Computed values

With LAK, we obtain for InNb<sub>3</sub> (space group P4/mmm, No. 123) (remark: doubtful: it includes the strain energy of another functional's geometry) an E<sub>form</sub> of -0.06 eV per atom.
With MS2, we obtain for AuO<sub>3</sub>Sc (space group Cmmm, No. 65) (remark: doubtful: it includes the strain energy of another functional's geometry) an E<sub>form</sub> of -1.76 eV per atom.
Calculations on FLi (space group Fm-3m, No. 225) (under biaxial strain of -1.6% in the (110) plane) with DFT (r2SCAN) yield a volume of 7.7 Å³/atom. In experiments on unstrained FLi (Fm-3m), the volume is 8.17 Å³/atom (diffraction).
Calculations on wurtz-stannite Ag<sub>2</sub>CdS<sub>4</sub>Si with hybrid DFT (HSE06) yield a volume of 22.5 Å³/atom.
With HSE06+D3, we obtain for GaBrI2 (space group Cm) a theoretical bandgap of 2.75 eV.
With DFT (PBEsol), we obtain for Na2RuZnC6N6 (space group Fm-3m) a theoretical bandgap of 2.80 eV.
With DFT (PBEsol), we obtain for LiS<sub>2</sub>Y (space group I4<sub>1</sub>/amd, No. 141) an ε<sub>s</sub> of 20.3.
With DFT (PBEsol), we obtain for ordered BaZr<sub>0.5</sub>Ti<sub>0.5</sub>Se<sub>3</sub> (space group Fm-3m, No. 225) an E<sub>form</sub> of -1.53 eV per atom.
With SG4, we obtain for Li<sub>2</sub>Se<sub>3</sub>Si (space group Imm2, No. 44) (remark: without LO-TO splitting) an ω<sub>max</sub>(Γ) of 478 1/cm.
With DFT (r2SCAN), we obtain for ordered Zn<sub>1.5</sub>Hg<sub>0.5</sub>WO<sub>4</sub> (space group P1, No. 1) a volume of 14.0 Å³/atom.
Calculations on LaMoN3 (space group Pmc21) (+1.6% uniaxial strain along [010], other dimensions held) with DFT (r2SCAN) yield a theoretical minimum direct energy gap of 1.749 eV.
Calculations on m-HfO<sub>2</sub> with WC yield a theoretical minimum direct energy gap of 4.055 eV. When it is measured, the smallest direct gap is 5.61 eV (monoclinic, powder, 300 K, diffuse reflectance).
With DFT (LDA), we obtain for TiIrAgGa (space group F-43m) (on the lattice of TiIrCuGa) a DOS near E<sub>F</sub> (about ±0.2 eV) of 0.797 states/eV per atom and an average Fermi velocity of 2.951 10⁵ m/s.
With MGGAC, we obtain for Cu<sub>2</sub>FePd (space group P4mm, No. 99) (ε_[100] = +1%, uniaxial) a magnetic moment per atom of 0.84 Bohr magnetons per atom.
Calculations on NaORb (space group F-43m, No. 216) with DFT (r2SCAN) (remark: doubtful) yield a direction-averaged hole mass m<sub>h</sub> (harmonic mean) of 3.404 mₑ.
With optB88-vdW, we obtain for CoIrNbRu (space group Pmmm, No. 47) (remark: without LO-TO splitting) an ω<sub>max</sub>(Γ) of 203 1/cm.